{"formula": "rhombohedral rubidium lead bromide Rb4PbBr6", "sg": "R-3c", "xc": "PBE0", "theoretical widest gap near the Fermi level [eV]": 5.537, "theoretical gap between filled and empty levels [eV]": 5.537}
{"formula": "monoclinic titanium manganese oxide TiMnO4", "sg": "P21/c", "case": "substitutional P on the O site (P_O) (next to 1 Mn and 2 Ti), 1 of 24 replaced", "xc": "HSE06 hybrid DFT", "theoretical widest gap near the Fermi level [eV]": 2.459, "theoretical gap between filled and empty levels [eV]": 2.459, "net spin moment of the cell [μB]": 1, "largest spin moment on one atom [μB]": 3.477}
{"formula": "triclinic Al5 B1 Ga1 Ge1 N8", "sg": "P1", "case": "closely spaced dopants", "xc": "rev-vdW-DF2", "theoretical widest gap near the Fermi level [eV]": 1.597, "theoretical gap between filled and empty levels [eV]": 0.600}
{"formula": "monoclinic Al2 Ga1 P1 Sb2", "sg": "Cm", "case": "substitutional Si on the P site (Si_P), 1 of 6 replaced", "xc": "HSE06 hybrid DFT", "theoretical widest gap near the Fermi level [eV]": 1.250, "theoretical gap between filled and empty levels [eV]": 0.000}
{"formula": "cubic magnesium indium chloride MgInCl3", "sg": "Pm-3m", "case": "substitutional Br on the Cl site (Br_Cl), 1 of 24 replaced", "xc": "DFT-LDA", "remark": "doubtful: the cell's symmetry or starting geometry may have kept it from a lower structure", "theoretical widest gap near the Fermi level [eV]": 3.213, "theoretical gap between filled and empty levels [eV]": 3.213}
{"formula": "rhombohedral Ga3 N2 P1", "sg": "R3", "xc": "HSE06 hybrid DFT", "theoretical widest gap near the Fermi level [eV]": 1.148, "theoretical gap between filled and empty levels [eV]": 1.148}
{"formula": "ferroelectric LiTaO3", "sg": "R3c", "case": "substitutional Rh on the Ta site (Rh_Ta), 1 of 8 replaced", "xc": "HSE06 hybrid DFT", "theoretical widest gap near the Fermi level [eV]": 1.573, "theoretical gap between filled and empty levels [eV]": 1.349, "net spin moment of the cell [μB]": 2, "largest spin moment on one atom [μB]": 1.122, "lab value": "undoped LiTaO3 (R3c): band gap 4.8 eV (powder, UV-vis diffuse reflectance)"}
{"formula": "rhombohedral lithium magnesium hydride LiMgH3", "sg": "R-3", "xc": "HSE06 hybrid DFT", "theoretical widest gap near the Fermi level [eV]": 4.986, "theoretical gap between filled and empty levels [eV]": 4.986}
{"formula": "rhombohedral Ge4Sb2Te7", "xc": "HSE06 hybrid DFT", "theoretical widest gap near the Fermi level [eV]": 0.597, "theoretical gap between filled and empty levels [eV]": 0.597}
{"formula": "triclinic thallium copper titanium telluride TlCuTiTe3", "sg": "P-1", "case": "neutral Tl-on-Te antisite (Tl_Te) (next to 3 Ti), 36-atom host supercell", "xc": "HSE06 hybrid DFT", "theoretical widest gap near the Fermi level [eV]": 0.209, "theoretical gap between filled and empty levels [eV]": 0.000}
{"formula": "orthorhombic potassium silver zirconium telluride K2Ag2ZrTe4", "sg": "C222", "xc": "DD-RSH-CAM", "theoretical widest gap near the Fermi level [eV]": 2.457, "theoretical gap between filled and empty levels [eV]": 2.457}
{"formula": "CsHf2Br9", "sg": "P2/c", "case": "Cl substituting for Br (site 1 of 5), 2.78% Cl", "xc": "GGA-PBEsol", "theoretical widest gap near the Fermi level [eV]": 2.992, "theoretical gap between filled and empty levels [eV]": 2.992}
{"formula": "Pb7S3Se4", "sg": "Cm", "case": "Te substituting for Se (site 1 of 4), 1 in 12", "xc": "r2SCAN+rVV10", "theoretical widest gap near the Fermi level [eV]": 0.637, "theoretical gap between filled and empty levels [eV]": 0.637}
{"formula": "orthorhombic rubidium tin arsenide Rb2SnAs2", "sg": "Ibam", "case": "substitutional Ge on the As site (Ge_As), 1 of 12 replaced", "xc": "r2SCAN+D3(BJ)-ATM", "theoretical widest gap near the Fermi level [eV]": 0.720, "theoretical gap between filled and empty levels [eV]": 0.720}
{"formula": "YCuO3", "sg": "Pbcm", "case": "Hg substituting for Cu, 1 in 8", "xc": "DD-r2SCANH", "theoretical widest gap near the Fermi level [eV]": 1.836, "theoretical gap between filled and empty levels [eV]": 1.836, "net spin moment of the cell [μB]": 1, "largest spin moment on one atom [μB]": 0.250}
{"formula": "BaZn2Si2O7", "sg": "Cmcm", "xc": "HSE06 hybrid DFT", "theoretical widest gap near the Fermi level [eV]": 5.254, "theoretical gap between filled and empty levels [eV]": 5.254}
{"formula": "Al5PAsSb3", "sg": "R3m", "xc": "HSE06 hybrid DFT", "theoretical widest gap near the Fermi level [eV]": 1.046, "theoretical gap between filled and empty levels [eV]": 1.046}
{"formula": "K2NiF4-type Sr2TiO4", "xc": "HSE06 hybrid DFT", "theoretical widest gap near the Fermi level [eV]": 3.566, "theoretical gap between filled and empty levels [eV]": 3.566, "lab value": "band gap 3.52 eV (powder, 295 K, diffuse reflectance)"}
{"formula": "MgCu2SiSe4", "sg": "Pmn21", "xc": "RS-DDH", "theoretical widest gap near the Fermi level [eV]": 2.076, "theoretical gap between filled and empty levels [eV]": 2.076}
{"formula": "LaAuS2", "sg": "Pbcm", "xc": "r2SCAN0", "theoretical widest gap near the Fermi level [eV]": 2.937, "theoretical gap between filled and empty levels [eV]": 2.937}
{"formula": "KYGeS4", "sg": "P21", "case": "P substituting for S (site 3 of 4), 1 in 16", "xc": "HSE06 hybrid DFT", "theoretical widest gap near the Fermi level [eV]": 1.389, "theoretical gap between filled and empty levels [eV]": 1.266, "net spin moment of the cell [μB]": 1, "largest spin moment on one atom [μB]": 0.374, "lab value": "undoped KYGeS4 (P21): band gap 3.15 eV"}
{"formula": "CdGa2Se2Te2", "sg": "P1", "xc": "r2SCAN meta-GGA", "theoretical widest gap near the Fermi level [eV]": 1.640, "theoretical gap between filled and empty levels [eV]": 1.640}
{"formula": "triclinic Bi1 N1 O5 Sr1", "sg": "P1", "xc": "GGA-PBEsol", "remark": "doubtful: it relaxed to a cell whose proportions differ from the given one's by over 8%", "theoretical widest gap near the Fermi level [eV]": 2.057, "theoretical gap between filled and empty levels [eV]": 2.057}
{"formula": "trigonal Cr1 La1 O8 P2", "sg": "P-3", "case": "neutral missing O atom (V_O) (3-fold site), 36-atom host supercell", "xc": "HSE06 hybrid DFT", "theoretical widest gap near the Fermi level [eV]": 4.338, "theoretical gap between filled and empty levels [eV]": 4.338, "net spin moment of the cell [μB]": 9, "largest spin moment on one atom [μB]": 2.922}